DFT results

Task: estimate the PBEsol result for Ga2TeSe (space group P3m1) (remark: doubtful: the gap is so narrow that the bands may be inverted).
Answer: electron effective mass m* 0.06 m_0

Q: What does MACE-MPA-0 (machine-learned potential) give for TiAgCoAl (space group P4mm)?
A: The atomic volume is 14.6 Å³ per atom.

Q: What does PBE give for 3C-GeC?
A: The atomic volume is 12.3 Å³ per atom.

Q: What does GLLB-SC give for tetragonal SnSi<sub>4</sub>Ge<sub>5</sub> (space group No. 82) ([001] axis strained uniaxially by -1%)?
A: The electron effective mass m* is 0.27 m_0.

Task: estimate the PBE result for orthorhombic Ni<sub>5</sub>CoSi<sub>2</sub>Ge (space group No. 38) (remark: doubtful: it includes the strain energy of another functional's geometry).
Answer: formation energy from the elements -0.36 eV/atom

Task: estimate the MACE-MPA-0 (machine-learned potential) result for rhombohedral In<sub>2</sub>GaAlSe<sub>6</sub> (space group No. 146).
Answer: elastic stiffness constant C<sub>44</sub> 9.10 GPa, Hill-averaged Poisson ratio 0.391, polycrystalline longitudinal sound velocity 3.802 km s⁻¹, polycrystalline shear wave velocity 1.610 km s⁻¹ and θ<sub>D</sub> from elastic constants 188.1 K

Task: estimate the SCAN result for hexagonal MnFe (space group No. 187).
Answer: computed band gap 0.00 eV

Q: What does PBEsol give for Tl3GeF7 (space group P4/mbm) (+0.8% biaxial strain in the (001) plane)?
A: The directionally averaged hole effective mass (harmonic mean) is 1.169 m_0, the elastic strain energy is -0.018 meV per atom and the mean in-plane stress (negative in compression) is 0.284 GPa.

Q: What does PBEsol give for trigonal Ga<sub>2</sub>AlAs<sub>3</sub> (space group No. 156) ([11-20] axis strained uniaxially by +1%)?
A: The mean strain normal to the load axis is -0.249 %.

Q: What does PET-OMAD-S (machine-learned potential) give for ZnSiN2 (space group P3m1) (+2.4% biaxial strain in the (0001) plane)?
A: The atomic volume is 10.9 Å³ per atom.

Q: What does PBEsol give for tetragonal Pb<sub>2</sub>TiNbO<sub>6</sub> (space group No. 123)?
A: The density of states N(E) averaged over approximately E<sub>F</sub> ± 0.2 eV is 0.243 states/eV per atom.

Task: estimate the r2SCAN result for an atomically thin sheet of Ge<sub>2</sub>Sc<sub>2</sub>S<sub>5</sub>.
Answer: EA 4.99 eV

Q: What does Tersoff (force field) give for 4H-SiC ((10-10) plane strained biaxially by +1%, remaining dimensions unchanged)?
A: The elastic strain energy is 3.678 meV per atom and the mean in-plane stress (negative in compression) is 5.718 GPa.

Q: What does LDA give for cubic La<sub>2</sub>NiMnS<sub>6</sub> (space group No. 225)?
A: The density of states N(E) averaged over approximately E<sub>F</sub> ± 0.2 eV is 0.339 states/eV per atom, the degree of spin polarisation around E<sub>F</sub> is -12.65 % and the maximum local spin moment is 2.755 Bohr magnetons.

Q: What does r2SCAN give for tetragonal GeSiO<sub>4</sub> (space group No. 113)?
A: The electron effective mass m* is 0.37 m_0.

Q: What does rVV10 give for alpha-quartz SiO<sub>2</sub>?
A: The relative energy E<sub>rel</sub> (reference: P3221 structure) is 0.00 meV per atom.

In experiments on Co (P63/mmc), the volume is 11.07 Å³/atom (diffraction).
Q: What does MEAM (force field) give for hcp Co (space group P63/mmc)?
A: The atomic volume is 11.0 Å³ per atom.

Q: What does PBEsol give for cubic WNbCo<sub>4</sub> (space group No. 216)?
A: The D<sub>calc</sub> is 11.92 g/cm^3, the mean nearest-neighbour (NN) spacing is 2.458 Å, the lattice constant a is 6.586 Å and the average of the 16 shortest interatomic distances from the W site is 2.760 Å.

Q: What does rigid-ion Morse (force field) give for orthorhombic Mg<sub>2</sub>ZnO<sub>3</sub> (space group No. 47) (at 4.5 GPa)?
A: The atomic volume is 9.1 Å³ per atom.

Task: estimate the GFN1-xTB (tight binding) result for monoclinic NbWSe<sub>4</sub> (space group No. 12).
Answer: density of states N(E) averaged over approximately E<sub>F</sub> ± 0.4 eV 0.642 states/eV per atom

Task: estimate the GFN1-xTB (tight binding) result for tetragonal PbSi<sub>9</sub> (space group No. 82) (remark: doubtful: the gap is so narrow that the bands may be inverted).
Answer: directionally averaged hole effective mass (harmonic mean) 0.288 m_0

Q: What does PBEsol give for an atomically thin sheet of SnSSe (biaxial in-plane strain ε = -2%) (remark: doubtful)?
A: The valence band maximum below the vacuum level is 6.03 eV.

Q: What does MACE-MPA-0 (machine-learned potential) give for rhombohedral ScAl<sub>3</sub>O<sub>6</sub> (space group No. 146) (remark: without LO-TO splitting)?
A: The maximum zone-center phonon frequency (no LO-TO splitting) is 708 1/cm.

Task: estimate the HSE06@PBE result for trigonal BaSrCaMgSn<sub>2</sub>O<sub>8</sub> (space group No. 156).
Answer: computed lowest direct band-gap energy E<sub>dir</sub> 3.667 eV